Calculated properties

According to PBE0@PBE, ordered W0.5Mo0.5Se2 (P-3m1) (+3% biaxial strain in the (0001) plane) has a calculated band gap of 1.78 eV. Experimentally, W0.5Mo0.5Se2 (monolayer, P63/mmc) has an optical gap of 1.57 eV (monolayer, 300 K, photoluminescence). At the DFT-PBEsol level, La3Si2 (P4/mbm) (-2.4% biaxial strain in the (001) plane, other dimensions held) shows a calculated band gap of 0.00 eV. At the DFT-HSE06 level, InSc2N3 (P-3m1) shows a calculated band gap of 2.15 eV. At the LDA (VWN) level, Al6Ni4HfBa (P6/mmm) (-3% uniaxial strain along [1-100]) shows a calculated band gap of 0.00 eV. At the DFT-PBE level, Ni2CoRu (P-6m2) shows a calculated band gap of 0.00 eV. At the PBE+D3(BJ) level, a two-dimensional crystal of Sb2Te3 shows a calculated band gap of 0.78 eV. At the DFT-PBE level, GeSi5 (P3m1) shows a calculated band gap of 0.57 eV. According to DFT-PBEsol, AlB4N5 (R3m) has a calculated band gap of 2.57 eV.